Computed values

3R-WS2 [R3m], sheet, 3 layers by HSE06@PBE (remark: doubtful) -> ionization potential 5.2 eV [experiment: WS2 (R3m): ionisation energy 5.74 eV (film, 1 layer)]
MnZn intermetallic [Pm-3m], (110) slab, 6.2-Å-thick slab by DFT-LDA -> density of states within about 0.2 eV of the Fermi level 0.924 states/eV per atom, spin polarisation near the Fermi level -53.07 %, largest spin moment on one atom 3.190 μB
Ta3Ge5Si [C2], (001) slab, 20.3-Å-thick slab by DFT (PBE) -> surface energy 1.7 J/m2
LaYO3 [P3m1], (11-20) surface, 3.8 Å film by DFT (PBE) -> ionization potential 4.4 eV
MnIn2O4 [I41/amd] by r2SCAN meta-GGA -> lattice constant a 6.386 Å, lattice constant c 9.031 Å
orthorhombic NiGe, (001) slab, 8.6-Å-thick slab by DFT (PBEsol) -> surface energy 1.7 J/m2
L11 PtCo, (11-20) slab, 4.1-Å-thick slab by DFT (PBE) -> magnetic moment 1.2 μB/atom
ZrTiO4 [P21212], (010) surface, 10.3 Å film by PBE+D2 -> computed band gap 2.9 eV [experiment: bulk ZrTiO4 (alloy, Pbcn): band gap 3.65 eV (diffuse reflectance at room temperature)]
SnSi2Ge3 [I-4m2], (100) slab, H-passivated thin film, t = 6.1 Å by DFT (PBE) -> ionization potential 4.4 eV
PbCdSSe [R3m], (11-20) surface, 6.3 Å film by BLYP (remark: doubtful: it includes the strain energy of another functional's geometry) -> surface energy 0.2 J/m2
Mo2CrN3 (molybdenum chromium nitride) [P-6m2], antimony atom occupying a molybdenum lattice site, doped with 25% antimony by DFT (PBE) -> density of states within about 0.4 eV of the Fermi level 0.522 states/eV per atom
ordered Ge0.75Si0.25 [P6_3mc], (10-10) slab, H-passivated thin film, t = 3.4 Å by DFT (PBEsol) -> computed band gap 1.7 eV